First-principles data

r2SCAN+rVV10 gives monoclinic Tl3HoS3 in P21/m (remark: 4f moments left out) a magnetic moment per atom of 0.00 Bohr magnetons per atom. DFT-HSE06 predicts that stannite Ag2CdGeSe4 has a magnetic moment per atom of 0.00 Bohr magnetons per atom. DFT-r2SCAN gives Sc3Ir4Ga in Pmmm a magnetic moment per atom of 0.00 Bohr magnetons per atom. DFT-HSE06 predicts that wolframite InTaO4 in P2/c has a magnetic moment per atom of 0.00 Bohr magnetons per atom. r2SCAN+rVV10 predicts that trigonal KMn3S6 in P-3m1 (remark: the magnetic order is undecided) has a magnetic moment per atom of 1.00 Bohr magnetons per atom. DFT-r2SCAN gives rhombohedral Y2GeTe in R-3m a magnetic moment per atom of 0.00 Bohr magnetons per atom. DFT-r2SCAN gives cubic Ni4SnSb12 in Im-3 a magnetic moment per atom of 0.00 Bohr magnetons per atom. DFT-r2SCAN gives tetragonal TiGaAl in I41/amd a magnetic moment per atom of 0.00 Bohr magnetons per atom. DFT-r2SCAN gives AgMgPO4 in Cmcm a magnetic moment per atom of 0.00 Bohr magnetons per atom. r2SCAN+U gives Ba2CeMnO5 in Imma a magnetic moment per atom of 0.00 Bohr magnetons per atom. r2SCAN+U gives rhombohedral ZnFe(CO3)2 in R-3 a magnetic moment per atom of 0.00 Bohr magnetons per atom. DFT-r2SCAN gives ZrIrAs in Pnma a magnetic moment per atom of 0.00 Bohr magnetons per atom. DFT-r2SCAN gives Zr2Ti2C3 in C2/m a magnetic moment per atom of 0.00 Bohr magnetons per atom. r2SCAN+rVV10 gives orthorhombic MgTe2O5 in Pbcn a magnetic moment per atom of 0.00 Bohr magnetons per atom. HSEsol predicts that cubic Mg2FeH6 in Fm-3m has a magnetic moment per atom of 0.00 Bohr magnetons per atom. r2SCAN+rVV10 predicts that trigonal TmNiI in P-3m1 (remark: 4f moments left out; the magnetic order is undecided) has a magnetic moment per atom of 0.04 Bohr magnetons per atom. DFT-r2SCAN gives hexagonal ThFe4B in P6/mmm a magnetic moment per atom of 0.00 Bohr magnetons per atom. DFT-r2SCAN predicts that orthorhombic Fe6GeB2 in Immm has a magnetic moment per atom of 1.59 Bohr magnetons per atom. DFT-r2SCAN gives tetragonal MnFeCo2 in P4/mmm a magnetic moment per atom of 2.27 Bohr magnetons per atom. r2SCAN+rVV10 gives orthorhombic La3SbN2 in Pmmn a magnetic moment per atom of 0.00 Bohr magnetons per atom. DFT-r2SCAN predicts that monoclinic Ti6N5 in C2/m has a magnetic moment per atom of 0.00 Bohr magnetons per atom. As measured, CeSb (Fm-3m) has a saturation moment per atom of 1 μB (field-aligned paramagnetic phase above the 1/3 plateau, single crystal, SQUID magnetometry). DFT-r2SCAN gives CeSb in Fm-3m (remark: the magnetic order is undecided) a magnetic moment per atom of 0.00 Bohr magnetons per atom. DFT-r2SCAN gives monoclinic K2Ti2O5 in C2/m a magnetic moment per atom of 0.00 Bohr magnetons per atom. r2SCANh predicts that orthorhombic Rb2LiVS4 in Fddd has a magnetic moment per atom of 0.00 Bohr magnetons per atom.